Calculated properties

β′-MoO3 in P21/c | MACE-MPA-0 (machine-learned potential) (remark: doubtful) | mean atomic volume: 14.7 Å³/atom [measured: volume = 13.18 Å³/atom (diffraction)]
HfTaMoC3 in C2/c | PBE | mean atomic volume: 11.3 Å³/atom
cubic perovskite PbTiO3, pressure: 10 GPa | PBEsol | mean atomic volume: 11.5 Å³/atom [measured: PbTiO3 (P4mm) at ambient pressure: volume = 12.66 Å³/atom (90 K, diffraction)]
T′-Pr2CuO4 in No. 139, pressure: 7.5 GPa | PET-OMat-S (machine-learned potential) | mean atomic volume: 13.5 Å³/atom [measured: Pr2CuO4 (I4/mmm) at ambient pressure: volume = 13.69 Å³/atom (diffraction)]
Ta4PBr in P4mm | MACE-MPA-0 (machine-learned potential) | mean atomic volume: 19.8 Å³/atom
SiGeO4 in No. 1, pressure: 2 GPa | PBEsol | mean atomic volume: 15.9 Å³/atom
CdSn4S5 in No. 139 | PBEsol | mean atomic volume: 23.1 Å³/atom
WMo3C4 in No. 194, under biaxial strain of +2.4% in the (0001) plane | PET-OMAD-S (machine-learned potential) | mean atomic volume: 10.6 Å³/atom
BaAl2SnO6 in P4/mmm | PET-OMAD-S (machine-learned potential) | mean atomic volume: 10.7 Å³/atom
Ga2AlN3 in No. 146 | PET-OMat-S (machine-learned potential) | mean atomic volume: 11.4 Å³/atom
Au3Bi in Pmmn | PET-MAD-S 1.6 (machine-learned potential) (remark: doubtful: it relaxed to a cell whose proportions differ from the given one's by over 8%) | mean atomic volume: 21.1 Å³/atom
B33 HfPt in No. 63 | PET-MAD-S 1.6 (machine-learned potential) | mean atomic volume: 18.6 Å³/atom [measured: HfPt (Pm-3m): volume = 16.85 Å³/atom (diffraction)]
ScInAlN3 in No. 156 | PBE | mean atomic volume: 11.0 Å³/atom
WSe3 in P4/nmm | PET-OMAD-S (machine-learned potential) (remark: doubtful: it relaxed to a cell whose proportions differ from the given one's by over 8%) | mean atomic volume: 32.4 Å³/atom
La2Mn5B2 in No. 166 | PBE | mean atomic volume: 14.5 Å³/atom
Na2O in No. 224 | PBE | mean atomic volume: 21.9 Å³/atom [measured: Na2O (Fm-3m): volume = 14.25 Å³/atom (diffraction)]
Cd5Zn2SSe6 in No. 160 | MACE-MPA-0 (machine-learned potential) | mean atomic volume: 27.7 Å³/atom
CsO3Cl in No. 160, under biaxial strain of +1.5% in the (11-20) plane | PBE | mean atomic volume: 22.0 Å³/atom [measured: unstrained CsO3Cl (R3m): volume = 19.67 Å³/atom (298 K, diffraction)]
Au2BiCl in R3m | PBE | mean atomic volume: 29.1 Å³/atom
Ge3C in No. 156 | RPBE+D3 | mean atomic volume: 18.1 Å³/atom
WMo3S5Se3 in Cm, -0.75% biaxial strain in the (100) plane | PET-MAD-S 1.6+D3(BJ) (machine-learned potential) | mean atomic volume: 18.6 Å³/atom
Ta2NbW3 in No. 65, under biaxial strain of +2% in the (001) plane | PET-OMAD-S (machine-learned potential) | mean atomic volume: 16.8 Å³/atom
RuRhAl2 in No. 123 | LDA | mean atomic volume: 12.9 Å³/atom
InB2N2Sb in Cm, at 9 GPa | PBEsol | mean atomic volume: 13.2 Å³/atom
BaZrAl6 in No. 123 | PBE | mean atomic volume: 20.9 Å³/atom
cubic CsGeI3 | r²SCAN (remark: doubtful: differences from other cells or methods may come from unequal k-meshes, smearings or other settings) | mean atomic volume: 42.4 Å³/atom [measured: CsGeI3 (R3m): volume = 42.79 Å³/atom (293 K, diffraction)]
HfZrSe2Te2 in No. 6 | PBE+D3(BJ) | mean atomic volume: 26.5 Å³/atom
LiNbO3-type ZnGeO3, under biaxial strain of -2% in the (10-10) plane | PBE | mean atomic volume: 9.7 Å³/atom
cubic Si3N4, pressure: 6 GPa | PBEsol | mean atomic volume: 8.1 Å³/atom [measured: Si3N4 (P63/m) at ambient pressure: volume = 10.42 Å³/atom (diffraction)]
Mo in Im-3m | LDA | mean atomic volume: 15.0 Å³/atom [measured: volume = 15.57 Å³/atom (diffraction)]
Co4HfZrSi4 in C2/m, +2% uniaxial strain along [100] | PBE | mean atomic volume: 13.6 Å³/atom
InS in No. 58, initial symmetry Pnnm | LDA (remark: doubtful: it relaxed to a cell whose proportions differ from the given one's by over 8%) | mean atomic volume: 22.0 Å³/atom [measured: volume = 23.29 Å³/atom (diffraction)]